First-principles data

Compound, Symmetry, Case, Method, Remark, Calculated band gap [eV], experiment
KAgO2, Pmmm, -, GW (G0W0 from r²SCAN), -, 2.60, -
InSb, Pmna, -, r²SCAN+SOC, -, 0.00, "InSb (zincblende, F-43m): band gap = 0.18 eV (298 K)"
TaRuFeTl, F-43m, -, hybrid DFT (HSE06), doubtful, 0.81, -
WCo3CuAl3, P4mm, -, hybrid DFT (HSE06), -, 0.00, -
B2O3-I, -, +3% uniaxial strain along [0001], HSE06@PBE, -, 8.46, "unstrained B2O3 (α, hexagonal, P3121): band gap = 9.0 eV"
PtPd2Au, P4/mmm, +3% biaxial strain in the (001) plane, hybrid DFT (HSE06), -, 0.00, -
SiCl3, R-3, -, DFT (LDA), -, 4.93, -
Ba3Cu2P4, C2/m, on the lattice of Ba3Ag2P4, hybrid DFT (HSE06), -, 0.00, -
1T-HfSe2, -, +2.25% shear strain between [11-20] and [1-100], HSE06+D3, -, 1.03, "unstrained HfSe2 (P-3m1): band gap = 1.24 eV (300 K, transmittance and thermoreflectance)"
Mg2LaNbO6, C2/m, -, hybrid DFT (HSE06), -, 4.47, -
CaPtN, P42/mmc, on the lattice of BaPtN, AM05, -, 0.00, -
TaV2Rh3Ni6, C2/m, "+4.5% biaxial strain in the (100) plane, other dimensions held", r²SCAN+SOC, -, 0.00, -
Pd2Si, P-62m, -0.75% uniaxial strain along [11-20], hybrid DFT (HSE06), -, 0.00, "unstrained Pd2Si (P-62m): band gap = 0 eV (a metal, no gap)"
ordered La2Ru2Al0.5Ga0.5, C2, -, hybrid DFT (HSE06), -, 0.00, -
CuAgIrBr6, R3, +2.4% biaxial strain in the (0001) plane, r²SCAN+D3(BJ)-ATM, -, 0.00, -
AgAlSTe, I212121, -, hybrid DFT (HSE06), -, 1.94, -
SbAs3S4Te2, Cm, -, M08-HX, -, 3.17, -
C6H6N2O2, Pna21, -, DSH, -, 5.52, -
Cs2PbTe2, Ibam, +2.4% biaxial strain in the (001) plane, evGW@r²SCAN, -, 2.78, -
In7Te10, R32, -, hybrid DFT (HSE06), -, 1.76, -
La3Mg4Lu, P4/mmm, "+2.25% biaxial strain in the (001) plane, other dimensions held", r²SCAN+D4, -, 0.00, -
HfCo4Zn2Ge, P4/mmm, -, DFT (r2SCAN), -, 0.00, -
Zr2SnSSe5, P3m1, -, HSE06+D3(BJ), -, 1.01, -
Sc4CP2, I4/mmm, -, DFT (PBEsol), -, 0.00, -